At the HSE06 level, BaPbTi2O6 (Pmm2) shows a theoretical E_g of 3.3 eV.
According to PBEsol, InLiCl₄ (R-3m) (P = 2 GPa) has a theoretical direct band gap of 2.573 eV.
At the SevenNet-l3i5+D3(BJ) (machine-learned potential) level, AlB₇N₈ (Pmm2) (P = 2 GPa) shows a volume per atom of 9 Å3/atom.
According to MACE-MPA-0+D3(BJ) (machine-learned potential), orthorhombic ScGdO₃ ((001)-plane biaxial strain: +1%) has a volume per atom of 13 Å3/atom. Experiment gives unstrained ScGdO3 (Pnma) a volume of 12.47 Å³/atom (diffraction).